First-principles data

compound & space group & system & theory & result & measured \\
\hline
Pt2Co5Ni3 & P3m1 & - & PBEsol & lattice constant a 2.576 Å; lattice constant c 20.24 Å; density 12.29 g/cm³; mean distance to the nearest neighbour 2.450 Å; shortest distance from Pt to its first shell of neighbours 2.576 Å; longest distance from Pt to its first shell of neighbours 2.661 Å & - \\
CaB$_{2}$S$_{4}$ & I4/m & - & HSE06 & lattice constant a 7.170 Å; lattice constant c 5.148 Å; density 2.384 g/cm³; mean distance to the nearest neighbour 2.055 Å & - \\
CrCs$_{2}$ClBr$_{5}$ & I4mm & (001) plane strained biaxially by -2.4% & r2SCAN & lattice constant a 7.053 Å; lattice constant c 11.74 Å; density 4.280 g/cm³; mean distance to the nearest neighbour 2.698 Å; shortest distance from Cr to its first shell of neighbours 2.345 Å; longest distance from Cr to its first shell of neighbours 2.524 Å & - \\
CuMoO4 & Cmcm & +2.4% uniaxial strain along [100] & HSE06 & lattice constant a 5.767 Å; lattice constant b 9.290 Å; lattice constant c 5.914 Å; density 4.685 g/cm³; mean distance to the nearest neighbour 1.799 Å; shortest distance from O to its first shell of neighbours 1.695 Å & - \\
C$_{2}$H$_{7}$NS & Cc & - & r2SCAN+rVV10 & lattice constant a 5.182 Å; lattice constant b 9.145 Å; lattice constant c 8.779 Å; density 1.250 g/cm³; mean distance to the nearest neighbour 1.144 Å; β of the conventional cell 99.74 ° & a = 5.187, b = 9.311, c = 8.847 Å (193 K, X-ray diffraction, on the paper's own axes) \\
Ga3PAsSb & P3m1 & P3m1 order with 33% unlike pairs & r2SCAN & lattice constant a 4.070 Å; lattice constant c 19.96 Å; density 5.067 g/cm³; mean distance to the nearest neighbour 2.441 Å & - \\
B1 CdS & - & (111) plane strained biaxially by +3.6% & HSE06 & lattice constant a 5.536 Å; density 5.672 g/cm³; mean distance to the nearest neighbour 2.768 Å; shortest distance from S to its first shell of neighbours 2.768 Å; longest distance from S to its first shell of neighbours 2.768 Å; strain normal to the (111) plane -3.096 % & unstrained CdS (Fm-3m): a = 5.464 Å (powder); unstrained CdS (P63mc): density = 4.82 g/cm³ (300 K) \\
MoF$_{3}$ & Pm-3m & - & r2SCAN & lattice constant a 4.108 Å; density 3.665 g/cm³; mean distance to the nearest neighbour 2.054 Å & a = 3.898 Å (diffraction); MoF3 (R-3c): density = 4.64 g/cm³ \\
Pd2InPb3 & Fmm2 & - & PBEsol & lattice constant a 5.773 Å; lattice constant b 9.496 Å; lattice constant c 9.687 Å; density 11.87 g/cm³; mean distance to the nearest neighbour 2.894 Å & - \\
CuInO & P2$_{1}$/m & - & r2SCAN & lattice constant a 6.227 Å; lattice constant b 5.665 Å; lattice constant c 6.386 Å; density 6.284 g/cm³; mean distance to the nearest neighbour 2.001 Å; β of the conventional cell 114.2 ° & - \\
TiSHCl & R3m & +1.6% biaxial strain in the (0001) plane & HSE06+D3 & lattice constant a 3.292 Å; lattice constant c 19.17 Å; density 3.222 g/cm³; mean distance to the nearest neighbour 2.191 Å; shortest distance from Ti to its first shell of neighbours 1.901 Å; longest distance from Ti to its first shell of neighbours 1.901 Å & - \\
PdRhO$_{2}$ delafossite & - & - & r2SCAN & lattice constant a 3.040 Å; lattice constant c 18.11 Å; density 8.298 g/cm³; mean distance to the nearest neighbour 2.006 Å; shortest distance from Pd to its first shell of neighbours 1.998 Å; longest distance from Pd to its first shell of neighbours 1.998 Å & a = 3.025 Å (single crystal, 295 K, single-crystal X-ray diffraction) \\
SrCuSe2 & Cmcm & +1.2% biaxial strain in the (001) plane & r2SCAN & lattice constant a 4.338 Å; lattice constant b 20.69 Å; lattice constant c 4.766 Å; density 4.800 g/cm³; mean distance to the nearest neighbour 2.569 Å; shortest distance from Cu to its first shell of neighbours 2.355 Å & - \\
Zr2VFe3 & R-3m & spins up-up-down & PBEsol & lattice constant a 5.072 Å; lattice constant c 11.20 Å; density 8.005 g/cm³; mean distance to the nearest neighbour 2.493 Å & - \\
C4H8I4Sn & P-421c & at 1.5 GPa & r2SCAN+D3(BJ) & lattice constant a 9.005 Å; lattice constant c 7.080 Å; density 3.947 g/cm³; mean distance to the nearest neighbour 1.397 Å; shortest distance from H to its first shell of neighbours 1.085 Å; longest distance from H to its first shell of neighbours 1.085 Å & C4H8I4Sn (P-421c) at ambient pressure: a = 9.402, c = 7.405 Å (298 K, diffraction) \\
HfZrTi2Ni4Si4 & Cm & +1.6% uniaxial strain along [100] & r2SCAN & lattice constant a 7.159 Å; lattice constant b 7.055 Å; lattice constant c 7.124 Å; density 6.790 g/cm³; mean distance to the nearest neighbour 2.419 Å; shortest distance from Zr to its first shell of neighbours 2.628 Å & - \\
C$_{6}$H$_{12}$CuN$_{2}$O$_{8}$ & P-1 & - & r2SCAN+D3(BJ) & lattice constant a 4.765 Å; lattice constant b 6.365 Å; lattice constant c 8.700 Å; density 1.994 g/cm³; mean distance to the nearest neighbour 1.147 Å & - \\
CuLu$_{3}$O$_{6}$ & P-1 & +3% [010] uniaxial strain & r2SCAN & lattice constant a 3.439 Å; lattice constant b 5.491 Å; lattice constant c 6.760 Å; density 9.120 g/cm³; mean distance to the nearest neighbour 2.037 Å; shortest distance from Cu to its first shell of neighbours 1.848 Å & - \\
Al$_{2}$CoFe$_{4}$ & R-3m & under 2 GPa & PBEsol & lattice constant a 3.948 Å; lattice constant c 17.25 Å; density 7.197 g/cm³; mean distance to the nearest neighbour 2.383 Å; shortest distance from Al to its first shell of neighbours 2.426 Å; longest distance from Al to its first shell of neighbours 2.822 Å & - \\
In$_{4}$PAsSb$_{2}$ & Amm2 & under 1 GPa & r2SCAN & lattice constant a 4.413 Å; lattice constant b 8.826 Å; lattice constant c 12.50 Å; density 5.517 g/cm³; mean distance to the nearest neighbour 2.654 Å; mean distance from the In site to its 4 nearest neighbours 2.706 Å & - \\
Ga4AlInN6 & Cmmm & -0.8% uniaxial strain along [001] & HSE06 & lattice constant a 4.305 Å; lattice constant b 12.76 Å; lattice constant c 4.251 Å; density 7.180 g/cm³; mean distance to the nearest neighbour 2.068 Å; shortest distance from Ga to its first shell of neighbours 2.002 Å & - \\
Ti$_{5}$Ge$_{2}$Si$_{3}$ & P2/m & under 4.5 GPa & r2SCAN & lattice constant a 6.689 Å; lattice constant b 2.753 Å; lattice constant c 8.093 Å; density 5.397 g/cm³; mean distance to the nearest neighbour 2.684 Å & - \\
C$_{12}$H$_{14}$Cl$_{2}$N$_{2}$O$_{8}$ & P-1 & - & HSE06+D3 & lattice constant a 6.073 Å; lattice constant b 6.680 Å; lattice constant c 9.755 Å; density 1.669 g/cm³; mean distance to the nearest neighbour 1.188 Å; shortest distance from H to its first shell of neighbours 1.080 Å & a = 6.069, b = 6.726, c = 9.8 Å (single crystal, 120 K, single-crystal X-ray diffraction, on the paper's own axes) \\
LiS & P6$_{3}$/mmc & (0001) plane strained biaxially by +3% & HSE06 & lattice constant a 4.081 Å; lattice constant c 9.541 Å; density 1.882 g/cm³; mean distance to the nearest neighbour 2.383 Å; shortest distance from Li to its first shell of neighbours 2.584 Å; longest distance from Li to its first shell of neighbours 2.703 Å & - \\
MgGeO3 & P21/m & -3% uniaxial strain along [010] & HSE06+D3 & lattice constant a 5.542 Å; lattice constant b 2.885 Å; lattice constant c 7.480 Å; density 4.055 g/cm³; mean distance to the nearest neighbour 1.777 Å; shortest distance from Ge to its first shell of neighbours 1.714 Å & unstrained MgGeO3 (ilmenite, R-3): density = 4.97 g/cm³ \\
Ba3CaS4 & P4/mmm & - & HSE06 & lattice constant a 4.441 Å; lattice constant c 12.47 Å; density 3.920 g/cm³; mean distance to the nearest neighbour 3.016 Å & - \\
Sn$_{2}$Au$_{2}$CuAg & Immm & -2% [100] uniaxial strain & r2SCAN & lattice constant a 3.953 Å; lattice constant b 4.249 Å; lattice constant c 13.69 Å; density 11.60 g/cm³; mean distance to the nearest neighbour 2.744 Å; shortest distance from Cu to its first shell of neighbours 2.713 Å & - \\
Cs4Mg2Cd2Sb3As & Fmm2 & at 2 GPa & r2SCAN & lattice constant a 9.505 Å; lattice constant b 9.541 Å; lattice constant c 17.39 Å; density 5.246 g/cm³; mean distance to the nearest neighbour 3.108 Å; shortest distance from Sb to its first shell of neighbours 2.897 Å & - \\
C9Fe3O9Te2 & P-1 & at 1 GPa & r2SCAN+rVV10 & lattice constant a 6.638 Å; lattice constant b 9.018 Å; lattice constant c 12.66 Å; density 3.204 g/cm³; mean distance to the nearest neighbour 1.343 Å; shortest distance from Fe to its first shell of neighbours 1.729 Å & C9Fe3O9Te2 (P-1): a = 6.947 Å (crystal structure determination, on the paper's own axes) \\
SnMg$_{2}$Se$_{4}$ & Fd-3m & - & r2SCAN & lattice constant a 11.14 Å; density 4.637 g/cm³; mean distance to the nearest neighbour 2.606 Å; shortest distance from Se to its first shell of neighbours 2.569 Å; longest distance from Se to its first shell of neighbours 2.699 Å & - \\
NbPbNO$_{2}$ & P4/mmm & under 12 GPa & r2SCAN & lattice constant a 3.955 Å; lattice constant c 4.060 Å; density 9.051 g/cm³; mean distance to the nearest neighbour 2.152 Å; shortest distance from N to its first shell of neighbours 2.030 Å; longest distance from N to its first shell of neighbours 2.030 Å & - \\
montroydite (HgO) & Pnma & - & rev-vdW-DF2 & lattice constant a 6.725 Å; density 10.79 g/cm³ & a = 6.612, b = 5.52, c = 3.521 Å (on the paper's own axes), density = 11.14 g/cm³ (montroydite, orthorhombic) \\